Simulation summary

HSE06 gives BiSCl in Pnma a calculated minimum direct band gap of 2.62 eV, a calculated E$_{g}$ (with SOC) of 1.84 eV and a calculated smallest same-k valence-to-conduction gap with SOC of 1.84 eV. Experiment gives it a band gap of 1.89 eV (experimental value quoted from Springer Materials) and a band gap of 1.89 eV (SbSI type). HSE06 gives K6CdO4 in P63mc a calculated minimum direct band gap of 3.03 eV and a calculated E$_{g}$ (with SOC) of 3.01 eV. r2SCAN gives Li$_{2}$ZnSiSe$_{4}$ in I-4 a calculated minimum direct band gap of 3.27 eV. HSE06 predicts that TlYTe$_{2}$ in R-3m has a calculated minimum direct band gap of 1.90 eV, a calculated E$_{g}$ (with SOC) of 0.88 eV and a calculated smallest same-k valence-to-conduction gap with SOC of 1.71 eV. HSE06 gives BaAl4O7 in Pnma a calculated minimum direct band gap of 6.13 eV and a calculated E$_{g}$ (with SOC) of 6.03 eV. HSE06 predicts that SrLaMnSbO$_{6}$ in Pc has a calculated minimum direct band gap of 3.41 eV and a calculated E$_{g}$ (with SOC) of 3.37 eV. HSE06 gives KScCl$_{2}$F$_{2}$ in P4/mmm a calculated minimum direct band gap of 6.14 eV and a calculated E$_{g}$ (with SOC) of 6.09 eV. HSE06 gives NaPtF6 in R-3 a calculated minimum direct band gap of 1.61 eV.